Q: What does r2SCAN+rVV10 give for tetragonal SnBaTl₂Te₄ (space group P4̄2₁c, no. 114) (temperature: 300)?
A: The largest principal value of the r2SCAN BTE lattice thermal conductivity tensor at 300 K is 0.29 W/(m K), the lattice contribution to the thermal conductivity at 300 K (directional average, single isotope per element, r2SCAN + BTE) is 0.28 W/(m K), the four-phonon (4ph) share of scattering among the phonons responsible for heat transport at 300 K from the Peierls–Boltzmann equation in r2SCAN is 15.0 %, the MFP below which phonons contribute 50% of κ_lat at 300 K (r²SCAN, BTE) is 2.8 nm, the κ_ph,a (300 K, r2SCAN BTE) is 0.29 W/(m K) and the κ_ph(300 K) parallel to b from the Peierls–Boltzmann equation at the r²SCAN level is 0.29 W/(m K).

Q: What does r2SCAN give for tetragonal ordered Ge₀.₂Si₀.₈C (space group I4̄, no. 82) (temperature: 300)?
A: The largest principal value of the r2SCAN BTE lattice thermal conductivity tensor at 300 K is 166.27 W/(m K), the lattice contribution to the thermal conductivity at 300 K (directional average, single isotope per element, r2SCAN + BTE) is 195.86 W/(m K), the four-phonon (4ph) share of scattering among the phonons responsible for heat transport at 300 K from the Peierls–Boltzmann equation in r2SCAN is 0.9 %, the MFP below which phonons contribute 50% of κ_lat at 300 K (r²SCAN, BTE) is 718.3 nm, the κ_ph,a (300 K, r2SCAN BTE) is 166.27 W/(m K) and the κ_ph(300 K) parallel to b from the Peierls–Boltzmann equation at the r²SCAN level is 166.27 W/(m K).

Q: What does r2SCAN give for trigonal SnAlSbO₆ (space group P312, no. 149) (temperature: 300)?
A: The largest principal value of the r2SCAN BTE lattice thermal conductivity tensor at 300 K is 29.40 W/(m K), the lattice contribution to the thermal conductivity at 300 K (directional average, single isotope per element, r2SCAN + BTE) is 27.06 W/(m K), the four-phonon (4ph) share of scattering among the phonons responsible for heat transport at 300 K from the Peierls–Boltzmann equation in r2SCAN is 1.9 %, the MFP below which phonons contribute 50% of κ_lat at 300 K (r²SCAN, BTE) is 90.5 nm, the κ_ph,a (300 K, r2SCAN BTE) is 24.93 W/(m K) and the κ_ph(300 K) parallel to b from the Peierls–Boltzmann equation at the r²SCAN level is 24.93 W/(m K).

Q: What does r2SCAN give for tetragonal ordered ZnSe₀.₂S₀.₈ (space group I4̄m2, no. 119)?
A: The largest principal value of the r2SCAN BTE lattice thermal conductivity tensor at 300 K is 19.69 W/(m K).

Task: estimate the r2SCAN result for CuAu-ordered Ga₀.₅Al₀.₅N (temperature: 300, grain: 20).
Answer: largest principal value of the r2SCAN BTE lattice thermal conductivity tensor at 300 K 158.55 W/(m K), lattice contribution to the thermal conductivity at 300 K (directional average, single isotope per element, r2SCAN + BTE) 154.84 W/(m K), four-phonon (4ph) share of scattering among the phonons responsible for heat transport at 300 K from the Peierls–Boltzmann equation in r2SCAN 2.0 %, MFP below which phonons contribute 50% of κ_lat at 300 K (r²SCAN, BTE) 326.2 nm, κ_ph,a (300 K, r2SCAN BTE) 158.55 W/(m K) and κ_ph(300 K) parallel to b from the Peierls–Boltzmann equation at the r²SCAN level 158.55 W/(m K)

Q: What does r2SCAN give for monoclinic Zn₃HgAg₂Tl₂As₄Se₁₂ (space group C2, no. 5) (temperature: 300)?
A: The largest principal value of the r2SCAN BTE lattice thermal conductivity tensor at 300 K is 0.29 W/(m K), the lattice contribution to the thermal conductivity at 300 K (directional average, single isotope per element, r2SCAN + BTE) is 0.28 W/(m K), the four-phonon (4ph) share of scattering among the phonons responsible for heat transport at 300 K from the Peierls–Boltzmann equation in r2SCAN is 23.4 %, the MFP below which phonons contribute 50% of κ_lat at 300 K (r²SCAN, BTE) is 2.0 nm, the κ_ph,a (300 K, r2SCAN BTE) is 0.29 W/(m K) and the κ_ph(300 K) parallel to b from the Peierls–Boltzmann equation at the r²SCAN level is 0.28 W/(m K).

Q: What does r2SCAN give for monoclinic scandium dioxide (space group C2/m, no. 12)?
A: The largest principal value of the r2SCAN BTE lattice thermal conductivity tensor at 300 K is 26.32 W/(m K) and the r2SCAN gain in phonon thermal conductivity at 300 K with all elements monoisotopic is 0.1 %.

Q: What does r2SCAN give for cubic MoLiO₂ (space group F4̄3m, no. 216)?
A: The largest principal value of the r2SCAN BTE lattice thermal conductivity tensor at 300 K is 12.73 W/(m K).

Task: estimate the r2SCAN+rVV10 result for triclinic CdCuGe₃As₅ (space group P1, no. 1) (temperature: 300) (remark: without scattering by electrons).
Answer: largest principal value of the r2SCAN BTE lattice thermal conductivity tensor at 300 K 8.27 W/(m K), lattice contribution to the thermal conductivity at 300 K (directional average, single isotope per element, r2SCAN + BTE) 8.06 W/(m K), κ_ph,a (300 K, r2SCAN BTE) 8.12 W/(m K), κ_ph(300 K) parallel to b from the Peierls–Boltzmann equation at the r²SCAN level 7.92 W/(m K) and c-axis lattice thermal conductivity at 300 K from the Boltzmann transport equation with r2SCAN 7.93 W/(m K)

Task: estimate the r2SCAN result for HfSn2O6 (space group Pnnm) (temperature: 300, grain: 20).
Answer: largest principal value of the r2SCAN BTE lattice thermal conductivity tensor at 300 K 39.55 W/(m K), lattice contribution to the thermal conductivity at 300 K (directional average, single isotope per element, r2SCAN + BTE) 26.20 W/(m K), four-phonon (4ph) share of scattering among the phonons responsible for heat transport at 300 K from the Peierls–Boltzmann equation in r2SCAN 3.0 %, MFP below which phonons contribute 50% of κ_lat at 300 K (r²SCAN, BTE) 80.1 nm, κ_ph,a (300 K, r2SCAN BTE) 16.92 W/(m K) and κ_ph(300 K) parallel to b from the Peierls–Boltzmann equation at the r²SCAN level 20.36 W/(m K)

Q: What does r2SCAN+rVV10 give for Hg2GeTe4 (space group I-4) (temperature: 300)?
A: The largest principal value of the r2SCAN BTE lattice thermal conductivity tensor at 300 K is 1.25 W/(m K), the lattice contribution to the thermal conductivity at 300 K (directional average, single isotope per element, r2SCAN + BTE) is 1.10 W/(m K), the four-phonon (4ph) share of scattering among the phonons responsible for heat transport at 300 K from the Peierls–Boltzmann equation in r2SCAN is 17.5 %, the MFP below which phonons contribute 50% of κ_lat at 300 K (r²SCAN, BTE) is 56.8 nm, the κ_ph,a (300 K, r2SCAN BTE) is 1.25 W/(m K) and the κ_ph(300 K) parallel to b from the Peierls–Boltzmann equation at the r²SCAN level is 1.25 W/(m K).
When it is measured, the thermal conductivity is 1 W/(m K) (polycrystal, 323 K, less the electrons' part).

Task: estimate the r2SCAN+rVV10 result for chalcopyrite MgSnAs2 (space group I-42d) (temperature: 300).
Answer: largest principal value of the r2SCAN BTE lattice thermal conductivity tensor at 300 K 13.47 W/(m K), lattice contribution to the thermal conductivity at 300 K (directional average, single isotope per element, r2SCAN + BTE) 13.34 W/(m K), four-phonon (4ph) share of scattering among the phonons responsible for heat transport at 300 K from the Peierls–Boltzmann equation in r2SCAN 10.6 %, MFP below which phonons contribute 50% of κ_lat at 300 K (r²SCAN, BTE) 283.8 nm, κ_ph,a (300 K, r2SCAN BTE) 12.89 W/(m K) and κ_ph(300 K) parallel to b from the Peierls–Boltzmann equation at the r²SCAN level 12.89 W/(m K)